Simulation summary

| Formula | Symmetry | System | Functional | Cell volume per atom [Å³ per atom] | lab value |
|---|---|---|---|---|---|
| tetragonal ZrVCu2Ga4 | #99 | - | PET-OMat-S (machine-learned potential) | 15.6 | - |
| cubic BaSrAgBi | #216 | ε_biax = -1% in the (111) plane | DFT-HSE06 | 34.9 | - |
| tetragonal GdCoPb5 | #123 | ε_biax = +1% in the (001) plane | DFT-HSE06 | 27.6 | - |
| monoclinic SnGeSi4C4 | #8 | - | PET-OMAD-S (machine-learned potential) | 13.0 | - |
| tetragonal ScRuZn5 | #123 | ε_biax = +1.2% in the (001) plane | DFT-PBEsol | 16.4 | - |
| elemental rhodium | - | - | AM05 | 13.4 | volume = 13.75 Å³/atom (diffraction) |
| monoclinic SnPtO4 | #10 | - | DFT-r2SCAN | 11.6 | - |
| orthorhombic NbCu2CoAl2 | #51 | +2% [010] uniaxial strain | DFT (LDA) | 12.6 | - |
| CaBe2Ge2-type YIr2Si2 | - | +1.2% [001] uniaxial strain | DFT-r2SCAN | 16.7 | unstrained YIr2Si2 (P4/nmm): volume = 16.12 Å³/atom (293 K, diffraction) |
| Ru4Cu3Al3 | Cm | +0.8% biaxial strain in the (001) plane | DFT-PBEsol | 13.1 | - |
| CdSiP2 | I-42d | -1.6% uniaxial strain along [110] | PET-OMat-S (machine-learned potential) | 21.5 | - |
| orthorhombic Hf2Pt3Cu3 | #47 | pressure: 1.5 GPa | DFT-PBEsol | 14.9 | - |
| monoclinic ZrTiSe4 | #10 | -2% [010] uniaxial strain | vdW-DF3-opt2 | 22.9 | unstrained ZrTiSe4 (P2/m): volume = 23.13 Å³/atom (diffraction) |
| orthorhombic carbon dioxide | #62 | - | r²SCAN+D4 | 14.1 | CO2 (Pa-3): volume = 14.82 Å³/atom (150 K, diffraction) |
| tetragonal Pt5ZnSi | #123 | - | HISS+SOC | 14.9 | - |
| monoclinic Ca2MoO5 | #5 | ε_biax = -0.75% in the (001) plane | DFT-HSE06 | 15.0 | - |